[PBEsol] Rb2TeBrCl5 [Cm]: mean atomic volume = 30.7 Å³ per atom
[r2SCAN] BeHgS2 [P-4m2], -0.75% axial strain in the [001] direction: mean atomic volume = 19.5 Å³ per atom
[mBEEF] Ga6PSb5 [Pmm2]: calculated minimum vertical band gap = 0.189 eV
[r2SCAN] TiMo5 [P2/m]: a-axis length = 4.453 Å, b lattice parameter = 4.443 Å, lattice constant c = 5.225 Å, theoretical density = 9.366 g/cm3, average nearest-neighbor distance ⟨d_NN⟩ = 2.709 Å, average distance from Ti to its 8 nearest neighbors = 2.738 Å
[OFR2] ZrSn2 [Fddd]: mean density of states in a window of roughly ±0.2 eV centred on E_F = 0.350 states/eV per atom
[r2SCAN+SOC] SrPdAuGe2 [F222]: mean atomic volume = 20.5 Å³ per atom
[PET-MAD-S 1.6 (machine-learned potential)] Cu3AlS4 [I-42m]: enthalpy of formation = -0.65 eV per atom
[PBEsol] In3GaP3As [Pm], at 4 GPa (remark: without LO-TO splitting): maximum zone-center phonon frequency (no LO-TO splitting) = 370 cm⁻¹
[r2SCAN] Ru2IrNi2Al5 [P4mm], -3% axial strain in the [100] direction: total EPC strength λ = 0.267, 300 K electron mean free path = 12.29 nm
[r2SCAN] AlB3N4 [P-4m2], under 12 GPa: mean atomic volume = 6.7 Å³ per atom
[HSE06] ordered ZnS0.2Se0.8 [R3m]: calculated band gap E_g = 2.54 eV [lab value: ZnS0.2Se0.8 (P63mc): band gap 2.84 eV (nanostructure, UV-vis absorption edge)]
[revM11] BaY2O4 [Fd-3m], (110) in-plane biaxial strain of +2.25%: calculated minimum vertical band gap = 10.21 eV